DFT results

According to vdW-DF3-opt2, Y3Sc3CuSi2 (P-62m) has an enthalpy of formation of -0.50 eV atom⁻¹.
At the MACE-MPA-0 (machine-learned potential) level, K3ClBr2 (P-3m1) shows an enthalpy of formation of -1.94 eV atom⁻¹.
At the DFT (LDA) level, LiZnSeCl (R3m) (remark: doubtful: it includes the strain energy of another functional's geometry) shows an enthalpy of formation of -1.24 eV atom⁻¹.
At the DFT-PBEsol level, Ag2CdGeS3Se (Cm) shows an enthalpy of formation of -0.32 eV atom⁻¹.
According to DFT-PBEsol, MnFe2CuN (P4/mmm) has an enthalpy of formation of -0.13 eV atom⁻¹.
At the DFT-PBEsol level, BaPtAuGe2 (I-4m2) shows an enthalpy of formation of -0.60 eV atom⁻¹.
According to PET-OMat-S (machine-learned potential), HfZr5N2 (C2) has an enthalpy of formation of -0.99 eV atom⁻¹.
According to PET-OMat-S (machine-learned potential), Zr2Mo2CN3 (Cmmm) has an enthalpy of formation of -0.83 eV atom⁻¹.
According to DFT-PBEsol, BaCuNiGa (R3m) has an enthalpy of formation of -0.21 eV atom⁻¹.
According to hybrid DFT (HSE06), Li2PdH4 (I4/mmm) has an enthalpy of formation of -0.38 eV atom⁻¹.
At the mBEEF level, NbVC (P4/nmm) shows an enthalpy of formation of -0.50 eV atom⁻¹.
At the rVV10 level, LiSnAs (R-3m) shows an enthalpy of formation of -0.39 eV atom⁻¹.
According to hybrid DFT (HSE06), YCuSSe (P3m1) (remark: doubtful: it includes the strain energy of another functional's geometry) has an enthalpy of formation of -1.54 eV atom⁻¹.
At the r2SCAN+D3(BJ) level, In4Al2N3Sb3 (P3m1) (remark: doubtful: it includes the strain energy of another functional's geometry) shows an enthalpy of formation of 0.05 eV atom⁻¹.
At the RPA@PBEsol level, FeNi2Ge (Fm-3m) (remark: doubtful: it includes the strain energy of another functional's geometry) shows an enthalpy of formation of -0.14 eV atom⁻¹. Experiment gives FeNi2Ge (alloy, Pm-3m) a formation enthalpy of -103.2 kJ/mol, or -0.2674 eV/atom (high-temperature direct reaction calorimetry).
According to hybrid DFT (HSE06), Zr3NbN4 (I4/mmm) has an enthalpy of formation of -1.64 eV atom⁻¹.
According to WC, BeZn3S4 (P-43m) (remark: doubtful: it includes the strain energy of another functional's geometry) has an enthalpy of formation of -0.88 eV atom⁻¹.
According to DFT (r2SCAN), Al2CF2 (P-3m1) has an enthalpy of formation of -1.91 eV atom⁻¹.
According to PET-OMAD-S (machine-learned potential), InB3P2Sb2 (Cmm2) has an enthalpy of formation of 0.34 eV atom⁻¹.
At the DFT (r2SCAN) level, InAlSn2 (P4/mmm) shows an enthalpy of formation of 0.20 eV atom⁻¹.
According to WC, ZrTiOSe (P-6m2) (remark: doubtful: it includes the strain energy of another functional's geometry) has an enthalpy of formation of -1.77 eV atom⁻¹.
At the r2SCAN+rVV10 level, BeMg4S5 (I-4m2) shows an enthalpy of formation of -1.56 eV atom⁻¹.
At the DFT (LDA) level, Ti2Mn2Ru (R-3m) (remark: doubtful: it includes the strain energy of another functional's geometry) shows an enthalpy of formation of 0.09 eV atom⁻¹.
At the PET-MAD-S 1.6 (machine-learned potential) level, MgGaScSe2Te2 (C2) shows an enthalpy of formation of -1.04 eV atom⁻¹.